Simulation summary

| Compound | Space group | Case | experiment | Theory | Remark | Result |
|---|---|---|---|---|---|---|
| AgAcPH | P4/nmm | +1.2% shear strain between [100] and [001] | - | r2SCAN-L | - | calculated smallest direct gap 0.401 eV |
| tetragonal ordered In₀.₆Al₀.₄P | I-4m2, #119 | +2% isotropic strain within the (001) plane | In0.6Al0.4P (alloy, P63mc): band gap = 2.23 eV (nanostructure, 300 K, photoluminescence) | HSE06 | - | calculated smallest direct gap 1.988 eV |
| GaAl3N4 | P3m1 | -1.2% uniaxial strain along [0001] | Al0.75Ga0.25N (alloy, wurtzite, P63mc): band gap = 5.25 eV (film, 300 K, deep-UV photoluminescence) | TASK | - | calculated smallest direct gap 4.864 eV |
| trigonal Ga₃InSTe₃ | P3m1, #156 | under 0.5 GPa | - | optB86b-vdW | - | calculated smallest direct gap 0.498 eV |
| tetragonal Ba₄BrSbTe₂ | I4/mmm, #139 | - | - | r2SCAN+D3(BJ) | - | calculated smallest direct gap 0.897 eV |
| monoclinic Al₂As₄In₄NSb | Pm, #6 | +1.5% strain along the [100] axis, no transverse cell relaxation | - | PBE0-1/3 | - | calculated smallest direct gap 0.785 eV; energy relative to the unstrained cell 2.087 meV/atom; uniaxial stress, positive in tension 1.775 GPa |
| rhombohedral AsB₂Sb | R3m, #160 | - | - | DD-RSH-CAM | - | calculated smallest direct gap 1.877 eV |
| MgTlO6I | P312 | at 16 GPa | - | LDA | - | calculated smallest direct gap 1.411 eV |
| monoclinic In₃Sc₂Se₆Y | C2/m, #12 | - | - | PBEsol | doubtful: the gap is so narrow that the bands may be crossed or inverted | calculated smallest direct gap 0.619 eV |
| monoclinic Al₃InN₂P₂ | Cm, #8 | in the InAl₃N₂As₂ lattice | - | HSE06 | doubtful | calculated smallest direct gap 0.470 eV |
| orthorhombic AlHI | Immm, #71 | in the InHI lattice | - | HSE06 | - | calculated smallest direct gap 2.114 eV |
| Sc2SbAsO6 | R3m | - | - | PBEsol | - | calculated smallest direct gap 3.939 eV |
| trigonal AlCNSi | P3m1, #156 | - | - | LDA | - | calculated smallest direct gap 4.314 eV |
| monoclinic AuCuRb₂Se₂ | C2/m, #12 | - | - | LDA | - | calculated smallest direct gap 1.328 eV |
| tetragonal In₂S₂Te | I4₁md, #109 | - | - | LDA | - | calculated smallest direct gap 1.450 eV |
| zinc-blende Si₀.₅Ge₀.₅ | - | - | - | HSE06 | - | calculated smallest direct gap 2.614 eV |
| rhombohedral CMgN₂ | R-3m, #166 | -0.5% isotropic strain within the (11-20) plane | - | MS2 | - | calculated smallest direct gap 4.793 eV |
| monoclinic ordered Ge₀.₆₂₅Si₀.₃₇₅ | Pm, #6 | - | - | PBEsol0 | - | calculated smallest direct gap 1.508 eV |
| trigonal AlBaHSn | P3m1, #156 | in the SrAlSnH lattice | - | PBEsol+D3(BJ) | - | calculated smallest direct gap 1.129 eV |
| tetragonal In₂Se₄Zn | P-42m, #111 | +1% isotropic strain within the (001) plane | unstrained In2Se4Zn (phase not stated): smallest direct gap = 2.0 eV | HISS | - | calculated smallest direct gap 2.221 eV; energy relative to the unstrained cell 1.023 meV/atom; mean in-plane stress, positive in tension 0.585 GPa |
| cubic BAs | F-43m | - | smallest direct gap = 4.12 eV (zinc blende, 300 K, spectroscopic ellipsometry) | DD-r2SCANH | - | calculated smallest direct gap 3.993 eV |
| rhombohedral Al₄S₂SeTe | R3m, #160 | under 2 GPa | - | GW (G₀W₀@r2SCAN) | - | calculated smallest direct gap 2.538 eV |
| trigonal Cl₆CsSrTl | P312, #149 | - | - | evGW@r2SCAN | - | calculated smallest direct gap 6.091 eV |
| vacancy-ordered double perovskite Cl₆Cs₂Pb | - | in the Cs₂GeCl₆ lattice | - | evGW@r2SCAN | - | calculated smallest direct gap 4.159 eV |
| tetragonal AlLiO₂ | P4₁2₁2, #92 | - | - | PBEsol | - | calculated smallest direct gap 4.634 eV |
| monoclinic Ca₂Cu₄SeTe₃ | Cm, #8 | under 1.5 GPa | - | HSE06 | - | calculated smallest direct gap 1.661 eV |
| tetragonal Mg₄O₃S | I-42m, #121 | under 12 GPa | - | HISS | - | calculated smallest direct gap 6.433 eV |
| triclinic Bi₄O₇ | P-1, #2 | - | band gap = 1.82 eV (powder, UV-vis diffuse reflectance) | HSE06 | - | calculated smallest direct gap 2.350 eV |
| rhombohedral AsP₃ | R3, #146 | - | - | HSE06 | - | calculated smallest direct gap 2.137 eV |
| orthorhombic HfO₈SiSn₂ | Imm2, #44 | - | - | evGW0@r2SCAN | - | calculated smallest direct gap 4.298 eV |
| 2H-ScCuO2 | P63/mmc | +2% uniaxial strain along [0001], other dimensions held | unstrained ScCuO2 (3-layer polytype, R-3m): optical gap = 3.88 eV (powder, UV-vis absorption spectra) | HSE06 | - | calculated smallest direct gap 3.743 eV |
| tetragonal InO₄P | I-4, #82 | - | - | r²SCAN | - | calculated smallest direct gap 4.464 eV |